Calculated properties

We ran optB86b-vdW on ordered Ge0.75Si0.25S2 (space group P1) and found that its V/N is 24.2 Å^3/atom.
We ran HSEsol on ZnGaON (space group P3m1) and found that its V/N is 11.3 Å^3/atom.
When CuPdO2 (space group I4122) is calculated with r2SCAN+U, the V/N is 11.6 Å^3/atom.
When K2UO4 (space group I4/mmm) is calculated with HSE06, the V/N is 17.8 Å^3/atom. Experiment gives it a volume of 17.62 Å³/atom (diffraction).
When Tl2ReTcS4 (space group P1) is calculated with r2SCAN+rVV10, the V/N is 23.7 Å^3/atom.
When BeCN2 (space group Cmc21) is calculated with HSE06, the V/N is 7.5 Å^3/atom.
When AgNiCoO4 (space group P21) is calculated with r²SCAN, the V/N is 11.5 Å^3/atom.
We ran r²SCAN on Ag2SiO3 (space group P212121) and found that its V/N is 13.4 Å^3/atom. Experiment gives it a volume of 13.35 Å³/atom (diffraction).